{"compound": "orthorhombic Ga2B2Sb3P", "space_group": "Fmm2, no. 42", "method": "PET-OMat-S (machine-learned potential)", "G_VRH [GPa]": 41.67, "Young's modulus E in the Hill approximation [GPa]": 104.9, "maximum zone-centre vibrational frequency of the computational cell [cm⁻¹]": 565.9, "formation energy referenced to the P-4m2 phases of GaBP2 and GaBSb2 [meV per atom]": 29.79, "νH": 0.259, "theoretical Vickers hardness (Hv, empirical model) [GPa]": 6.292}
{"compound": "trigonal TiZr2Ba3O9", "space_group": "P-3m1, no. 164", "method": "PBE", "G_VRH [GPa]": 94.71, "Young's modulus E in the Hill approximation [GPa]": 235.6, "maximum zone-centre vibrational frequency of the computational cell [cm⁻¹]": 755.3, "νH": 0.244, "vL (polycrystal) [km/s]": 6.791, "polycrystalline shear wave velocity [km/s]": 3.953}
{"compound": "bcc cobalt", "method": "PBE", "cell volume per atom [Å^3/atom]": 11, "experimental value": "Co (Fm-3m): volume 11.13 Å³/atom (diffraction)"}
{"compound": "2H-tin disulfide", "system": "atomically thin sheet, 2 layers", "method": "r²SCAN+D3(BJ)", "CBM depth below vacuum [eV]": 5.2, "experimental value": "SnS2 (P-3m1): electron affinity 4.16 eV (single crystal, 300 K, slight surface contamination, possible band bending, XPS and IPES)"}
{"compound": "trigonal Zn2MgS2Se", "space_group": "P3m1, no. 156", "system": "point defect I_Se, under +1.5% of biaxial strain in the (0001) plane (on the ordered crystal's own axes), 1 in 4", "method": "PBE", "substitution energy [eV]": 1.8}
{"compound": "rhombohedral Ba2PCl", "space_group": "R-3m, no. 166", "method": "HSE06@PBE", "calculated lowest direct band-gap energy E_dir [eV]": 1.930}
{"compound": "In2SeS", "system": "sheet", "method": "PBE", "remark": "doubtful", "CBM depth below vacuum [eV]": 4.7}
{"compound": "trigonal Sn2GeSTe2", "space_group": "P3m1, no. 156", "system": "point defect Te_Sn^0 (3-fold site), 24-atom cell, from the pure elements", "method": "PBE", "formation energy E_f [eV]": 1.5}
{"compound": "normal spinel magnesium indium sulfide", "method": "PBE", "formation energy from the elements [eV atom⁻¹]": -0.8}
{"compound": "tolbachite (copper(II) chloride)", "system": "atomically thin sheet, 2 layers", "method": "r²SCAN+D3(BJ)", "ionization energy [eV]": 7.1}
{"compound": "D022-Ga3Ti", "method": "LDA", "remark": "doubtful: it includes the strain energy of another functional's geometry", "formation energy from the elements [eV atom⁻¹]": -0.4}
{"compound": "Fe4Co6AlGa", "space_group": "I4/mmm", "method": "PBE", "cell volume per atom [Å^3/atom]": 12}
{"compound": "Nb2CN", "space_group": "P3m1", "system": "(11-20) surface, 8.3 Å film", "method": "vdW-DF-C09", "DOS within ~0.2 eV of EF [states/eV per atom]": 0.524}
{"compound": "orthorhombic Si3GeSn2", "space_group": "Imm2, no. 44", "method": "HSE06", "calculated band gap [eV]": 0.7}
{"compound": "rhombohedral CuAgLi4Sb2", "space_group": "R3m, no. 160", "system": "(11-20) face, 11.5 Å film", "method": "PBE", "average nearest-neighbor distance ⟨dNN⟩ [angstrom]": 2.665, "z_max − z_min of the slab's atomic positions [angstrom]": 9.979, "closest atom–atom distance [angstrom]": 2.510}
{"compound": "hexagonal NbHfCN", "space_group": "P-6m2, no. 187", "system": "point defect Vac_Hf^0, 32-atom cell, from the pure elements", "method": "PBE", "remark": "doubtful: it includes the strain energy of another functional's geometry", "formation energy E_f [eV]": 4.9}
{"compound": "Hf3Zr2N5", "space_group": "C2/m", "system": "(100) surface, 9.3 Å film", "method": "PBE", "DOS within ~0.2 eV of EF [states/eV per atom]": 0.314}
{"compound": "cubic Sn3Y", "space_group": "Pm-3m, no. 221", "system": "(111) face, 10.6 Å film", "method": "PET-MAD-S 1.6 (machine-learned potential)", "surface energy per unit area [J/m2]": 0.5}
{"compound": "tetragonal SnTiO4", "space_group": "I-4m2, no. 119", "method": "HSE06", "calculated lowest direct band-gap energy E_dir [eV]": 4.212}
{"compound": "rhombohedral VNb2HfC4", "space_group": "R3m, no. 160", "method": "LDA", "DOS within ~0.4 eV of EF [states/eV per atom]": 0.403}
{"compound": "rock salt tantalum carbide", "space_group": "Fm-3m, no. 225", "system": "(001) face, 17.9 Å film", "method": "PBE", "DOS within ~0.2 eV of EF [states/eV per atom]": 0.332}
{"compound": "Li2ClBr", "space_group": "P4/mmm", "system": "(110) surface, 21.4 Å film", "method": "PBE+D3(BJ)", "surface energy per unit area [J/m2]": 0.3}
{"compound": "rhombohedral NiMgO2", "space_group": "R-3m, no. 166", "method": "PBEsol", "magnetic moment [Bohr magnetons per atom]": 0.5}
{"compound": "cubic PdSe2 (palladium diselenide)", "space_group": "Pa-3, no. 205", "system": "(010) face, 12.5 Å film", "method": "PBE", "electron work function [eV]": 4.9, "experimental value": "PdSe2 (puckered pentagonal layered, Pbca): work function 4.88 eV (film, 20 layers, Kelvin probe force microscopy)"}